First-principles data

When Ni3N (space group P6322) is calculated with AM05, the mean atomic volume is 9 Å^3/atom.
When SiSn (space group #166) is calculated with GGA-PBEsol, the mean atomic volume is 27 Å^3/atom.
We ran MACE-MPA-0 (machine-learned potential) on LiPbBi (space group F-43m) and found that its mean atomic volume is 34 Å^3/atom.
We ran PET-OMat-S+D3(BJ) (machine-learned potential) on Sn2SiGeO8 (space group #47) ((001) plane strained biaxially by +1%) and found that its mean atomic volume is 11 Å^3/atom.
When GeSi2N4 (space group #11) (uniaxial [001] strain of +1.6%) is calculated with PET-OMAD-S (machine-learned potential), the mean atomic volume is 11 Å^3/atom.
We ran r2SCAN+D3(BJ) on TaMo3S8 (space group #187) and found that its mean atomic volume is 18 Å^3/atom.
When RuPt (space group P-6m2) (at 8 GPa) is calculated with AM05, the mean atomic volume is 14 Å^3/atom.
We ran GGA-PBEsol on MgZn4O5 (space group #160) and found that its mean atomic volume is 12 Å^3/atom.
We ran PET-MAD-S 1.6+D3(BJ) (machine-learned potential) on HfZrS4 (space group #164) and found that its mean atomic volume is 23 Å^3/atom.
When AlGe2TaO6 (space group P4/mmm) is calculated with GGA-PBEsol, the mean atomic volume is 11 Å^3/atom.
We ran PET-OMat-S (machine-learned potential) on Co2Cu2Al (space group #44) (uniaxial [100] strain of -1.5%) and found that its mean atomic volume is 12 Å^3/atom.
When Nb2Mo2CP3 (space group P3m1) is calculated with GGA-PBEsol, the mean atomic volume is 14 Å^3/atom.
We ran GGA-PBEsol on MoCr2Si6 (space group C222) (-0.5% biaxial strain in the (010) plane) and found that its mean atomic volume is 12 Å^3/atom.
When HfCo2PdSi4 (space group #6) is calculated with GGA-PBE, the mean atomic volume is 14 Å^3/atom.
In experiments on unstrained Pt3Sn (Pm-3m), the volume is 16.00 Å³/atom (diffraction). When L12 Pt3Sn (space group #221) ((110) plane strained biaxially by -1.5%) is calculated with PET-OMAD-S (machine-learned potential), the mean atomic volume is 16 Å^3/atom.
When Sn2GeC (space group #115) ((001) plane strained biaxially by -1%) is calculated with GGA-PBE, the mean atomic volume is 22 Å^3/atom.
Experimentally, Cu2O (Pn-3m) has a volume of 12.96 Å³/atom (diffraction). When Cu2O (space group Pn-3m) is calculated with GGA-PBE, the mean atomic volume is 13 Å^3/atom.
When GeSi5N8 (space group #6) ((010) plane strained biaxially by +1.2%) is calculated with GFN1-xTB (tight binding), the mean atomic volume is 12 Å^3/atom.
We ran PBE+D3(BJ) on Sn2SSe3 (space group #156) ((0001) plane strained biaxially by -1%) and found that its mean atomic volume is 25 Å^3/atom.
When ScAlN2 (space group #166) is calculated with rev-vdW-DF2, the mean atomic volume is 10 Å^3/atom.
We ran MACE-MPA-0 (machine-learned potential) on PtNi3 (space group #10) (pressurized to 4 GPa) and found that its mean atomic volume is 12 Å^3/atom.
When MgPdTe4 (space group #14) is calculated with GGA-PBEsol, the mean atomic volume is 26 Å^3/atom.
We ran GGA-PBEsol on W5GeSi2 (space group Ima2) (-1.2% biaxial strain in the (100) plane) and found that its mean atomic volume is 14 Å^3/atom.
When AgBr (Fm-3m) is measured, the volume is 24.04 Å³/atom (diffraction). We ran PET-OMAD-S (machine-learned potential) on zinc-blende AgBr and found that its mean atomic volume is 29 Å^3/atom.